First-principles data

revPBE+D3 run on fluorite O2Zr (remark: without LO-TO splitting) finished: maximum zone-center phonon frequency (no LO-TO splitting) = 567 cm-1; vs measured: O2Zr (monoclinic, P21/c): highest zone-centre phonon 753 cm⁻¹ (powder, Raman spectroscopy)
vdW-DF2 run on zircon-type HoO4P (remark: without LO-TO splitting) finished: maximum zone-center phonon frequency (no LO-TO splitting) = 965 cm-1; vs measured: highest zone-centre phonon 1057 cm⁻¹ (Raman)
vdW-DF3-opt2 run on O4PTb (I41/amd) (remark: without LO-TO splitting) finished: maximum zone-center phonon frequency (no LO-TO splitting) = 1025 cm-1; vs measured: highest zone-centre phonon 1048 cm⁻¹ (295 K, micro-Raman)
HSE06+D3 run on B1 MgS (remark: without LO-TO splitting) finished: maximum zone-center phonon frequency (no LO-TO splitting) = 267 cm-1; vs measured: highest zone-centre phonon 240 cm⁻¹ (infrared spectroscopy)
r2SCAN+D3 run on rock-salt AgBr (Fm-3m) (remark: without LO-TO splitting) finished: maximum zone-center phonon frequency (no LO-TO splitting) = 90 cm-1; vs measured: highest zone-centre phonon 79 cm⁻¹ (290 K, far-infrared reflection)
PET-MAD, harmonic, on a structure that the potential relaxed and DFT didn't run on scheelite-type BaWO4 (I41/a) (remark: without LO-TO splitting) finished: maximum zone-center phonon frequency (no LO-TO splitting) = 925 cm-1; vs measured: highest zone-centre phonon 926 cm⁻¹ (scheelite, single crystal, 300 K, Raman scattering)
r2SCAN+D3 run on KF (Fm-3m) (remark: without LO-TO splitting) finished: maximum zone-center phonon frequency (no LO-TO splitting) = 203 cm-1; vs measured: highest zone-centre phonon 185.8 cm⁻¹
PBEsol run on CoF3Rb (Pm-3m) (remark: without LO-TO splitting) finished: maximum zone-center phonon frequency (no LO-TO splitting) = 371 cm-1; vs measured: highest zone-centre phonon 372.6 cm⁻¹ (infrared reflectivity fit)
r2SCAN+rVV10 run on Ba2CuTeO6 (C2/m) (remark: without LO-TO splitting) finished: maximum zone-center phonon frequency (no LO-TO splitting) = 707 cm-1
optB88-vdW run on delafossite CuFeO2 (R-3m) (remark: without LO-TO splitting) finished: maximum zone-center phonon frequency (no LO-TO splitting) = 664 cm-1; vs measured: highest zone-centre phonon 692 cm⁻¹ (delafossite 3R rhombohedral, single crystal, 300 K, polarized micro-Raman)
AM05 run on spinel Cr2S4Zn (remark: without LO-TO splitting) finished: maximum zone-center phonon frequency (no LO-TO splitting) = 383 cm-1
r2SCANh run on rock-salt BaO (remark: without LO-TO splitting) finished: maximum zone-center phonon frequency (no LO-TO splitting) = 110 cm-1; vs measured: highest zone-centre phonon 146 cm⁻¹ (infrared TO mode)